When LaScAl2O6 in P4/mmm is calculated with r²SCAN, the computed smallest valence-to-conduction band gap at the same k-point is 2.870 eV.
In experiments on CaMnO3 (orthorhombic perovskite, Pnma), the bulk modulus is 171 GPa (powder, angle-dispersive XRD under pressure). When CaMnO₃ (calcium manganese oxide) in R3̄ is calculated with PET-OMat-S (machine-learned potential), the B0 is 127 GPa.
When ordered W₀.₇₅Mo₀.₂₅S₂ in Imm2 is calculated with GFN1-xTB (tight binding), the hole effective mass (harmonic mean over directions) is 1.015 m_e.
When Cd₂ZnS₂Se in I4̄m2 (+1% biaxial strain in the (001) plane) is calculated with LDA, the average volume per atom is 23.4 A^3/atom.
When BaSrTi₂O₆ (BST 50/50) in I4mm (-1% uniaxial strain along [100]) is calculated with PBE, the conduction-band effective mass is 0.57 m_e.
Experiment gives MgGeO3 (ilmenite, R-3) a bulk modulus of 187 GPa (powder, isothermal, K' assumed 4, cubic anvil press XRD). We ran rigid-ion Morse (force field) on MgGeO₃ (magnesium metagermanate) in R32 and found that its B0 is 197 GPa.
We ran PBE+U on Ni₇SnO₁₂ in R3̄ and found that its E_form is -1.05 eV atom⁻¹.
We ran PBEsol on CdZn₃S₂Te₂ in Cmm2 and found that its average volume per atom is 24.7 A^3/atom.
We ran GLLB-SC on ordered AlAs₀.₂₅Sb₀.₇₅ in Cm (-1.5% biaxial strain in the (010) plane) and found that its computed band gap Eg is 1.45 eV.
When ordered Sn₀.₂Si₀.₈C in Imm2 (+0.5% biaxial strain in the (001) plane) is calculated with mBJ (remark: doubtful), the hole effective mass (harmonic mean over directions) is 0.646 m_e.
As measured, unstrained Co3S4 (spinel, Fd-3m) has a density of 4.87 g/cm³ (X-ray density). We ran PBE on Co₃S₄ (cobalt(II,III) sulfide) in Fd3̄m (+1% biaxial strain in the (001) plane) and found that its crystallographic density Dx is 5.010 g/cc, its mean distance to the closest neighbouring atom is 2.171 Å, its minimum first-shell distance around S is 2.136 Å, its longest S bond length in the first coordination shell is 2.267 Å and its out-of-plane strain normal to (001) is -1.040 %.
We ran LDA on In₂Ga₂Sb₃F₃ in R3 and found that its crystallographic density Dx is 6.188 g/cc, its mean distance to the closest neighbouring atom is 2.376 Å, its a is 6.232 Å, its cell length c is 18.94 Å and its average nearest-neighbor distance at the 4-coordinate Sb site is 2.959 Å.